Within r2SCAN, Pt₅Pd₄Mg₄ (I4/m, #87) is found to have a computed electronic band gap of 0.00 eV. Within HSE06, C₁₄H₁₇BrCl₂N₂S (P1̄, #2) is found to have a computed electronic band gap of 4.58 eV. PbAlSbO6 (P-31c) was studied in HSE06, where its computed electronic band gap equals 1.93 eV. Zr₂N₂Se (P6₃/mmc, #194) was studied in GW (G₀W₀@r2SCAN), where its computed electronic band gap equals 1.19 eV. Rh₃Co (P6₃/mmc, #194) was studied in HSE06, where its computed electronic band gap equals 0.00 eV. Within HSE06, PaCd₂TlO₆ (R3, #146) is found to have a computed electronic band gap of 2.96 eV. Within GW (G₀W₀@r2SCAN), MoNaK₂F₆ (Fm3̄m, #225) is found to have a computed electronic band gap of 6.19 eV. InLa₃K₄O₈ (R3̄m, #166) was studied in HSE06, where its computed electronic band gap equals 3.72 eV. Within HSE06, C₁₃H₁₀FNO₄S (Pc, #7) is found to have a computed electronic band gap of 3.72 eV. brannerite-type V₂ZnO₆ was studied in HSE06, where its computed electronic band gap equals 3.82 eV. In experiments on V2ZnO6 (C2/m), the band gap is 2.09 eV (powder, diffuse reflectance). ordered MgTa₀.₇₅Nb₀.₂₅N₂ (R3̄m, #166) was studied in HSE06, where its computed electronic band gap equals 0.00 eV. Within HSE06, HfLiNaO₃ (C2/c, #15) is found to have a computed electronic band gap of 6.16 eV. Ga₂SrSi₂ (I4/mmm, #139) was studied in r2SCAN, where its computed electronic band gap equals 0.00 eV. Within r2SCAN+rVV10, AuBiSrSe₃ (P2₁/m, #11) is found to have a computed electronic band gap of 0.00 eV. Within r2SCAN+rVV10, IrPtI₆Br (P312, #149) is found to have a computed electronic band gap of 0.67 eV. Sr2ScHO3 (P4/nmm) was studied in HSE06, where its computed electronic band gap equals 4.84 eV. Within HSE06, Co₂LiTeO₆ (P1, #1) is found to have a computed electronic band gap of 1.84 eV. Y₃ErCs₄Se₈ (R3̄m, #166) was studied in HSE06 (remark: 4f levels left out), where its computed electronic band gap equals 2.61 eV. MnNaRb₂F₆ (I4/mmm, #139) was studied in HSE06, where its computed electronic band gap equals 3.52 eV. Within HSE06, Sc₂S (P4/nmm, #129) is found to have a computed electronic band gap of 0.00 eV. Within HSE06, IrIn₃Na₃O₈ (R3̄m, #166) is found to have a computed electronic band gap of 1.41 eV. Within HSE06, CdAgNaCl₄ (Imma, #74) is found to have a computed electronic band gap of 3.96 eV. Within HSE06, Cs3RbTe2O8 (P-3m1) is found to have a computed electronic band gap of 4.94 eV. K2SrTa2O7 (I4/mmm) was studied in HSE06, where its computed electronic band gap equals 3.61 eV. Experiment gives it a band gap of 3.8 eV (powder, diffuse reflectance). Within HSE06, CaEuO₂H₂I₂ (Cm, #8) is found to have a computed electronic band gap of 2.80 eV. Within HSE06, Tl₃K₆Cl₁₄ (P3, #143) is found to have a computed electronic band gap of 1.08 eV. Ba3Ce2ThBi6 (C2/m) was studied in r2SCAN+rVV10, where its computed electronic band gap equals 0.00 eV. AgCsB₂Cl₈ (P3̄, #147) was studied in HSE06, where its computed electronic band gap equals 5.69 eV. Within HSE06, Pb₂BaIF₅ (P4/nmm, #129) is found to have a computed electronic band gap of 3.87 eV. Within HSE06, C14H32N2O8P2 (P-1) is found to have a computed electronic band gap of 5.67 eV. Au₃Ag₃Pt₂ (Immm, #71) was studied in HSE06, where its computed electronic band gap equals 0.00 eV. Within r2SCAN, SnIn₃Sr₂ (Cm, #8) is found to have a computed electronic band gap of 0.00 eV.